We ran r2SCAN+D4 on Na2Ti2As2O (I4/mmm) and found that its atomic volume is 17.8 Å³/atom. Measurements on LuH2 (Fm-3m) find a volume of 10.62 Å³/atom (diffraction). When fluorite-type LuH2 (Fm-3m) is calculated with RPBE, the atomic volume is 10.8 Å³/atom. As measured, CdTeO3 (Pnma) has a volume of 14.95 Å³/atom (293 K, diffraction). When β-CdTeO3 (Pnma) is calculated with BEEF-vdW, the atomic volume is 16.1 Å³/atom. In experiments on AgBr (Fm-3m), the volume is 24.04 Å³/atom (diffraction). We ran r2SCAN+rVV10 on B1 AgBr and found that its atomic volume is 23.6 Å³/atom.